Computed values

[DFT-r2SCAN] CaGeN (P4/nmm): a-axis length = 3.644 Å, lattice parameter c = 7.169 Å, ρ = 4.420 g/cm^3, ⟨d_NN⟩ = 2.011 Å, shortest bond length from N to its first coordination sphere = 1.832 Å, distance from N to its farthest first-shell neighbor = 1.832 Å
[DFT-PBEsol] hexagonal ZnSe: a-axis length = 3.980 Å, lattice parameter c = 6.540 Å, ρ = 5.345 g/cm^3, ⟨d_NN⟩ = 2.441 Å, shortest bond length from Zn to its first coordination sphere = 2.441 Å, distance from Zn to its farthest first-shell neighbor = 2.446 Å; vs measured: a = 3.996, c = 6.54 Å (hexagonal), density = 5.26 g/cm³ (wurtzite, 300 K)
[DFT-r2SCAN] Ti3Fe2Zn (P4/mmm): a-axis length = 2.963 Å, lattice parameter c = 9.227 Å, ρ = 6.573 g/cm^3, ⟨d_NN⟩ = 2.572 Å, shortest bond length from Ti to its first coordination sphere = 2.543 Å, distance from Ti to its farthest first-shell neighbor = 2.963 Å
[DFT-r2SCAN] Al6GaN3P4 (R3m): a-axis length = 3.544 Å, lattice parameter c = 61.80 Å, ρ = 2.945 g/cm^3, ⟨d_NN⟩ = 2.091 Å
[DFT-r2SCAN] intermetallic Rh7Ga (Fm-3m): a-axis length = 7.598 Å, ρ = 11.96 g/cm^3, ⟨d_NN⟩ = 2.686 Å, shortest bond length from Rh to its first coordination sphere = 2.686 Å, distance from Rh to its farthest first-shell neighbor = 2.686 Å
[DFT-r2SCAN] intermetallic ZrIn3 (I4/mmm), -1.2% biaxial strain parallel to (001): a-axis length = 4.204 Å, lattice parameter c = 9.955 Å, ρ = 8.223 g/cm^3, ⟨d_NN⟩ = 2.973 Å, shortest bond length from In to its first coordination sphere = 2.973 Å, distance from In to its farthest first-shell neighbor = 3.258 Å; vs measured: unstrained ZrIn3 (ZrAl3 type (DO23), I4/mmm): a = 4.3 Å (room-temperature form)
[DFT-r2SCAN] Sr2Hf3S8 (C2/m): a-axis length = 14.33 Å, lattice parameter b = 7.571 Å, lattice parameter c = 6.475 Å, ρ = 4.827 g/cm^3, ⟨d_NN⟩ = 2.581 Å, angle β between the conventional lattice vectors a and c = 108.7 deg
[DFT-r2SCAN] B2AsN (P-4m2), at 4 GPa: a-axis length = 2.968 Å, lattice parameter c = 4.251 Å, ρ = 4.901 g/cm^3, ⟨d_NN⟩ = 1.770 Å, shortest bond length from B to its first coordination sphere = 1.706 Å, distance from B to its farthest first-shell neighbor = 1.706 Å
[DFT-r2SCAN] LaSeCl (Pnma): a-axis length = 7.646 Å, lattice parameter b = 4.370 Å, lattice parameter c = 9.145 Å, ρ = 5.506 g/cm^3, ⟨d_NN⟩ = 2.990 Å, average distance from Se to its 5 nearest neighbors = 3.184 Å; vs measured: a = 7.606, b = 4.335, c = 9.101 Å (on the paper's own axes)
[DFT-r2SCAN] VPd3 (Pm-3m), +1.5% uniaxial strain along [111] (remark: not the ground state): a-axis length = 3.888 Å, ρ = 10.46 g/cm^3, ⟨d_NN⟩ = 2.733 Å, shortest bond length from Pd to its first coordination sphere = 2.733 Å, distance from Pd to its farthest first-shell neighbor = 2.766 Å, average transverse strain = -0.317 %
[DFT-HSE06] Ge5Si (I-4m2), +1.6% biaxial strain in the (001) plane: a-axis length = 4.043 Å, lattice parameter c = 16.72 Å, ρ = 4.755 g/cm^3, ⟨d_NN⟩ = 2.448 Å, shortest bond length from Ge to its first coordination sphere = 2.431 Å, distance from Ge to its farthest first-shell neighbor = 2.469 Å
[DFT-HSE06] ReO3-type WO3, +3.6% biaxial strain parallel to (111): a-axis length = 3.824 Å, ρ = 6.912 g/cm^3, ⟨d_NN⟩ = 1.912 Å, shortest bond length from W to its first coordination sphere = 1.912 Å, distance from W to its farthest first-shell neighbor = 1.912 Å, strain along the (111) plane normal = -4.104 %; vs measured: unstrained WO3 (P21/c): density = 7.16 g/cm³ (specific gravity); unstrained WO3 (Pm-3m): a = 3.772 Å (powder)